First-principles data

DFT (PBE) predicts that LuSF in Pnma has a magnetic moment of 0.00 μB per atom. r2SCAN+rVV10 gives Cs2CuVS4 in Fddd a computed band gap of 1.43 eV. r2SCAN+rVV10 gives Re2I3Cl5 in P2/c a computed band gap of 1.16 eV. DFT (r2SCAN) predicts that RbKTe2 in P-62m has a formation enthalpy of -1.02 eV atom⁻¹. hybrid DFT (HSE06) gives Rh2I5Cl in Cc a computed smallest direct gap of 2.06 eV. r2SCAN+rVV10 predicts that LiCuTa2S4 in Pnnm has a density of 7.63 g/cc, an energy relative to the most stable decomposition products of 85 meV atom⁻¹ and a crystal binding energy relative to isolated atoms of 5.49 eV atom⁻¹. r2SCAN+rVV10 gives NaCuHf2Se5 in Cmcm an energy cost of selenium loss to the elemental solid of 0.93 eV per Se atom and a weight loss as selenium in the first decomposition step of 4.7 %. hybrid DFT (HSE06) predicts that half-Heusler TaIrSn has a computed smallest direct gap of 2.34 eV. In the lab, TaIrSn (F-43m) shows a smallest direct gap of 2.4 eV (powder, diffuse reflectance). r2SCAN+rVV10 predicts that (NH4)2ReI6 in Fm-3m has a volume of 20.6 Å3/atom. As measured, (NH4)2ReI6 (P4/mnc) has a volume of 20.53 Å³/atom (diffraction). hybrid DFT (HSE06) gives LiTl2LuF6 in R-3m a formation enthalpy of -3.00 eV atom⁻¹. DFT (r2SCAN) gives GdTaPt6 in Fm-3m (remark: the magnetic order is undecided) a magnetic moment of 0.88 μB per atom. r2SCAN+U predicts that β-FeMoO4 has a formation enthalpy of -1.84 eV atom⁻¹. When FeMoO4 (C2/m) is measured, the formation enthalpy is -1060.2 kJ/mol (monoclinic, 298 K).